First-principles data

crystal, space group, functional, remark, V/N [Å³ per atom], observed
MgCd2Cl6, P-31m, PBE+D3(BJ), -, 24.0, -
ZrGeO4, I41/a, DFT-r2SCAN, -, 10.5, volume 10.41 Å³/atom (diffraction)
germanium, -, DFT-r2SCAN, -, 22.9, "volume 22.64 Å³/atom (298 K, diffraction)"
GeSiO4, C2, MACE-MPA-0 (machine-learned potential), -, 16.5, -
WTiO4, Cm, DFT-PBEsol, doubtful: the cell isn't fully relaxed, 12.0, -
SnBiSbTe4, R3m, DFT (LDA), -, 31.5, -
rubidium hexaiodoplatinate, Fm-3m, PET-MAD-S 1.6 (machine-learned potential), -, 40.5, volume 39.20 Å³/atom (diffraction)
ordered Ba0.5Sr0.5F2, P4/mmm, DFT-PBEsol, -, 17.6, -
WSSe, R3m, PBE+D3(BJ), -, 18.5, -
Cd2SeTe, R3m, DFT-PBEsol, -, 31.2, -
Si3As4, P-43m, DFT-PBE, -, 22.2, -
Ga2AlAs2Sb, I-4m2, DFT-PBE, -, 25.7, -
Mn-Sn compound Mn3Sn, P63/mmc, CHGNet 0.3.0 (machine-learned potential), -, 14.9, volume 15.77 Å³/atom (diffraction)
anti-ThCr2Si2-type La2BiO2, -, SevenNet-l3i5 (machine-learned potential), -, 23.9, -
InGaNAs, P3m1, DFT-PBEsol, -, 18.8, -
ordered SrZr0.5Ti0.5O3, I4/m, DFT-PBEsol, -, 12.7, -
scandium niobium boride (ScNbB2), Pmn21, DFT-PBE, -, 12.2, -
Co-Pt-Ni-Al compound CoPtNiAl3, C2/m, DFT-PBE, -, 12.9, -
ordered Ga0.5Al0.5As0.5Sb0.5, Cm, DFT-r2SCAN, -, 25.8, -
RhAuPb4, I422, PET-OMat-S (machine-learned potential), -, 24.7, -
B1 strontium selenide, -, PET-OMat-S (machine-learned potential), -, 31.3, volume 30.23 Å³/atom (diffraction)
ordered CaI1.25Br0.75, Cm, DFT-r2SCAN, -, 38.8, -
beta-Ge3N4, P63/m, PET-OMAD-S+D3(BJ) (machine-learned potential), -, 12.2, -
gallium aluminum oxide (GaAlO3), R-3, DFT-PBEsol, -, 9.1, -